According to GGA-PBEsol, Cd4As2S (P3m1) has a volume of 28 Å³ per atom.
According to GGA-PBEsol, AlGa₃SbPAs₂ (Pm) (+0.75% biaxial strain in the (001) plane) has an energy relative to the unstrained cell of 1.080 meV/atom and a mean in-plane stress, positive in tension of 1.074 GPa.
At the SCAN level, Al₃Mn₆ZrAs₃ (P-6m2) (remark: doubtful: it includes the strain energy of another functional's geometry) shows a formation energy of -0.4 eV per atom.
At the GGA-PBEsol level, SnZn₂GeO₆ (C2/m) (+1% uniaxial strain along [001]) shows an energy relative to the unstrained cell of 0.680 meV/atom and a uniaxial stress, positive in tension of 2.230 GPa.
At the GGA-PBE level, RbI (P63/mmc) (at 1 GPa, started as P63/mmc) shows a static dielectric constant of 5. Measurements on RbI (rock salt, Fm-3m) at ambient pressure find a static permittivity of 4.94.
According to AM05, MnCo₂Fe₃ (P-3m1) (+2% biaxial strain in the (10-10) plane) has a density of states within about 0.2 eV of the Fermi level of 1.011 states/eV per atom, a spin polarisation near the Fermi level of 28.50 % and a largest spin moment on one atom of 2.601 μB.
According to GGA-PBEsol, Rb2TeBr6 (Fm-3m) (on the lattice of Rb2TeCl6) has a calculated band gap of 1.3 eV. In the lab, unstrained Rb2TeBr6 (Fm-3m) shows an optical gap of 2.07 eV (powder, UV-visible absorption edge).
At the PET-OMAD-S (machine-learned potential) level, cubic double perovskite AlSr₂SbO₆ shows a volume of 12 Å³ per atom.